Simulation summary

PBE+D3(BJ) run on SiSe2 in Ibam finished: computed electronic band gap = 1.43 eV [observed: SiSe2 (phase not stated): band gap 2.4 eV]
PET-OMat-S (machine-learned potential) run on Zr₄In₂BO in #164 finished: average volume per atom = 18.9 Å^3/atom
revPBE run on ordered Hf₀.₅Ti₀.₅O₂ in #125 finished: computed smallest direct gap = 3.119 eV
GW (G₀W₀@PBE) run on zinc blende AlP in #216 finished: computed electronic band gap = 2.36 eV [observed: band gap 2.5 eV (4 K, excitonic edge of the indirect gap)]
PBE run on K₂TaNbO₆ in #225 finished: E_form = -2.61 eV atom⁻¹
PBE run on MgGeNBi in #156 finished: bulk modulus = 37 GPa
GFN1-xTB (tight binding) run on GaAl₂P₃ in #21 finished: average volume per atom = 21.8 Å^3/atom
PBE run on KLaTi2O6 in Pmm2, +1.2% uniaxial strain along [001] finished: first-shell Ti bond distance (max.) = 2.228 Å, mean lateral strain ε_lat = -0.216 %